{"compound": "N", "space_group": "P42/mnm", "method": "HSE06+D3", "calculated Eg^dir [eV]": 9.376, "experiment": "N2 (Pa-3): optical gap = 8.5 eV (film, 6 K, VUV absorption)"}